## cubic perovskite BaFeO₃
DFT-r2SCAN results
atomic volume: 12 Å³ per atom
expt.: BaFeO3 (R3m): volume 13.08 Å³/atom (293 K, diffraction)

## KNaZnTe₂ (space group I4̄m2)
WC results
conduction-band effective mass: 0.14 m_0